Simulation summary

Formula & Space group & Case & Method & Atomic volume [Å3/atom] & experiment \\
\hline
ZrZn2SiO6 & R3 & - & MACE-MPA-0 (machine-learned potential) & 10.5 & - \\
Na2AgN & P4/mmm & - & PET-OMat-S (machine-learned potential) & 24.1 & - \\
ScTi6Ta & P-6m2 & - & PET-OMAD-S (machine-learned potential) & 17.4 & - \\
zinc-blende CdS & F-43m & - & PBE & 26.0 & volume = 24.81 Å³/atom (diffraction) \\
ordered Mg0.5Zn0.5SiO3 & Cm & biaxially strained by +1% in the (100) plane & PBEsol & 10.3 & - \\
Mg2AuAg & Fm-3m & -3% biaxial strain in the (111) plane & EAM (force field) & 18.6 & - \\
zinc-blende SiC & - & uniaxially strained by +2% along [110] & vdW-DF-cx & 10.7 & unstrained SiC (F-43m): volume = 10.35 Å³/atom (diffraction) \\
Zr2AsO & R-3m & at 7.5 GPa & MACE-MPA-0 (machine-learned potential) & 15.6 & - \\